Computed values

| Compound | Space group | System | lab value | Functional | Remark | Result |
|---|---|---|---|---|---|---|
| Hf1 Mo1 N2 | P-3m1, No. 164 | +1% biaxial strain parallel to (0001) | - | DFT-LDA | - | ε⊥ (normal to the (0001) plane) -0.521 % |
| Al2 As5 Sc2 Y1 | R3m, No. 160 | - | - | DFT (r2SCAN) | - | DOS within ~0.2 eV of EF 0.130 states/eV per atom |
| Br1 Cs1 I2 Pb1 | P4/mmm, No. 123 | - | - | DFT-LDA | doubtful | relative total energy (Pmmm phase taken as zero) 5.74 meV per atom |
| Te2 W1 | - | sheet, both in-plane lattice constants changed by +1.6% | - | Stillinger-Weber (force field) | without LO-TO splitting | maximum zone-center phonon frequency (no LO-TO splitting) 264 cm^-1 |
| Al2 La1 O6 Sc1 | I-42m, No. 121 | - | - | BLYP | - | electron effective mass m* 1.47 m₀ |
| Y2V2O7 | Fd-3m | - | - | DFT (r2SCAN) | - | magnetization M 0.18 μ_B/atom |
| rutile SnO2 | - | +1% biaxial strain parallel to (110) | unstrained SnO2 (rutile, P42/mnm): highest zone-centre phonon 779.2 cm⁻¹ (powder, Raman) | AM05 | without LO-TO splitting | maximum zone-center phonon frequency (no LO-TO splitting) 727 cm^-1 |
| As4 In5 P1 | R3m, No. 160 | - | - | GFN1-xTB (tight binding) | without LO-TO splitting | maximum zone-center phonon frequency (no LO-TO splitting) 337 cm^-1 |
| Zr2Se3S3 | - | sheet, -1% biaxial strain in its plane | - | DFT-LDA | doubtful | ionization potential 5.19 eV |
| MoMn2Si | Fm-3m | - | - | PET-OMat-S (machine-learned potential) | - | volume per atom 12.1 A^3/atom |
| C1 Hf2 N2 Nb1 | I4mm, No. 107 | - | - | DFT (PBEsol) | - | volume per atom 11.3 A^3/atom |
| Mo1 S3 Se1 W1 | P3m1, No. 156 | -0.75% biaxial strain parallel to (0001) | - | PET-OMAD-S+D3(BJ) (machine-learned potential) | - | volume per atom 16.7 A^3/atom |
| N2 Nb1 V1 | Pmma, No. 51 | +1% biaxial strain parallel to (010) | - | DFT (PBE) | - | unit cell dimension a 5.432 angstrom; lattice constant b 2.883 angstrom; c-axis length 5.056 angstrom; volumetric mass density 7.209 g/cc; mean distance to the closest neighbouring atom 2.150 angstrom; d_min(N–first shell) 2.146 angstrom |
| ErTlSe2 | R-3m | - | a = 4.17, c = 23.2 Å (α-NaFeO2 type); ErTlSe2 (monoclinic): density 7.56 g/cm³ (X-ray) | DFT (PBEsol) | - | volumetric mass density 8.045 g/cc; mean distance to the closest neighbouring atom 2.934 angstrom; unit cell dimension a 4.117 angstrom; c-axis length 22.34 angstrom; average Se-site bond length (6 nearest neighbors) 3.029 angstrom |
| MgCd4ZnS6 | P3m1 | -2.4% biaxial strain in the (10-10) plane | - | DFT (r2SCAN) | - | electron effective mass m* 0.19 m₀ |
| cubic CsPbBr3 | Pm-3m, No. 221 | - | volume 40.45 Å³/atom (diffraction) | DFT (PBEsol) | - | volume per atom 40.6 A^3/atom |
| Mg2Hg3STe4 | Cm | - | - | PET-MAD-S 1.6 (machine-learned potential) | - | volume per atom 32.4 A^3/atom |
| rock-salt HfC | Fm-3m | -2.4% biaxial strain in the (001) plane | - | DFT (PBE) | without LO-TO splitting | maximum zone-center phonon frequency (no LO-TO splitting) 498 cm^-1 |
| La2YAl3O9 | Cmmm | +1.6% biaxial strain in the (001) plane | - | DFT (PBEsol) | - | hole eff. mass (directional harmonic avg.) 0.847 m₀; E_strained − E_unstrained 6.281 meV per atom; direction-averaged in-plane stress σip (positive for tension) 6.124 GPa |
| As1 Ni2 P1 | P-6m2, No. 187 | +3% biaxial strain parallel to (0001) | - | DFT (PBEsol) | - | volume per atom 13.5 A^3/atom |
| La1 Na2 O4 Y1 | C2/m, No. 12 | -1% [100] uniaxial strain | - | DFT (r2SCAN) | - | volume per atom 14.8 A^3/atom |
| S2 Se2 Sn1 Ta1 | P3m1, No. 156 | -1.6% biaxial strain parallel to (0001) | - | PBE+D3(BJ) | - | DOS within ~0.2 eV of EF 0.309 states/eV per atom; direction-averaged in-plane stress σip (positive for tension) -2.699 GPa |
| Ni2CuAg | F-43m | on the lattice of Ni2CuSn | - | DFT (r2SCAN) | - | magnetization M 0.24 μ_B/atom |
| Ga2 Ge2 Se5 | P-3m1, No. 164 | - | - | rev-vdW-DF2 | - | E_f -0.35 eV per atom |
| B2 RhAl | Pm-3m | - | density 8.1 g/cm³ (X-ray), a = 2.981 Å (B2) | DFT (PBEsol) | - | volumetric mass density 8.207 g/cc; mean distance to the closest neighbouring atom 2.575 angstrom; unit cell dimension a 2.973 angstrom; average Al-site bond length (8 nearest neighbors) 2.575 angstrom |
| Al2 P1 Sb1 | R3m, No. 160 | - | - | DFT-LDA | - | E_f -0.30 eV per atom |
| Fe2 O6 Ru1 Sb1 | R3, No. 146 | - | - | DFT-LDA | - | magnetization M 0.09 μ_B/atom |
| Mg3GeZn2O6 | P1 | - | - | MACE-MPA-0 (machine-learned potential) | - | compression modulus 93 GPa |
| Pt2Pd3RuSi3 | Pm | - | - | DFT (PBEsol) | - | DOS within ~0.2 eV of EF 0.409 states/eV per atom |
| Ba3 Nb2 O12 Sr1 Zr2 | I4mm, No. 107 | +1% [001] uniaxial strain | - | PET-OMAD-S (machine-learned potential) | - | volume per atom 14.0 A^3/atom |
| zincblende SnGe | - | +1.5% biaxial strain parallel to (001) | - | PET-OMAD-S (machine-learned potential) | - | lowest zone-center optical phonon frequency (negative if imaginary) 221.2 cm^-1 |
| B1 ZrN | - | -2.4% [110] uniaxial strain | - | SevenNet-l3i5 (machine-learned potential) | without LO-TO splitting | maximum zone-center phonon frequency (no LO-TO splitting) 475 cm^-1 |